Calculated properties

MgZnO2 in P3m1, +3% uniaxial strain along [11-20]
functional: PBEsol
remark: without LO-TO splitting
top optical phonon: 533 cm⁻¹

ordered In0.5Ga0.5N in P3m1, #156
functional: WC
mean electron mass: 0.05 electron masses

Ge3 Nb1 Si3 W2 in I4mm, #107, -1% biaxial strain in the (100) plane
functional: PET-OMAD-S (machine-learned potential)
energy relative to the unstrained cell: 3.482 meV/atom
mean in-plane stress, positive in tension: -3.947 GPa

Co3 Fe2 Ni3 in Pmmm, #47
functional: PBE
volume: 11.1 Å³ per atom

S1 Sn1 Te1 in P63mc, #186
functional: PBE+D3(BJ)
density of states within about 0.2 eV of the Fermi level: 0.664 states/eV per atom

Ni3Ru4 in C2/m
functional: PBE
energy of formation: 0.08 eV per atom

Be1 Cd3 Hg3 S7 in R3m, #160
functional: LDA
energy of formation: -0.49 eV per atom

ordered Sc0.5Al0.5N in P3m1, #156, at 20 GPa
functional: PBE0
calculated smallest direct gap: 4.292 eV

Co2 Ni2 Pd1 Pt1 in P3m1, #156
functional: PBE+rVV10L
calculated band gap: 0.00 eV

Ag1 F1 in Fm-3m, #225, on the lattice of NaF
functional: r²SCAN
remark: doubtful
density of states within about 0.2 eV of the Fermi level: 0.156 states/eV per atom

ordered Sn0.25Ge0.625Si0.125 in P3m1, #156, -1.6% biaxial strain in the (0001) plane
functional: GFN1-xTB (tight binding)
volume: 25.4 Å³ per atom

P1 Sc1 in P63/mmc, #194
functional: PBEsol
volume: 22.4 Å³ per atom
experimental value: P1 Sc1 (Fm-3m): volume 18.74 Å³/atom (diffraction)

GeSb2S4 in R3m, at 6 GPa
functional: LDA
calculated band gap: 0.00 eV

ordered Ge0.25Si0.75 in P2/m, #10, +0.8% biaxial strain in the (001) plane
functional: GFN1-xTB (tight binding)
volume: 22.8 Å³ per atom

GePb5 in P3m1
functional: PET-OMat-S (machine-learned potential)
volume: 40.0 Å³ per atom

C3 Hf3 N1 Ti1 in R3m, #160, -0.5% biaxial strain in the (0001) plane
functional: MACE-MPA-0 (machine-learned potential)
energy relative to the unstrained cell: 1.136 meV/atom
mean in-plane stress, positive in tension: -3.083 GPa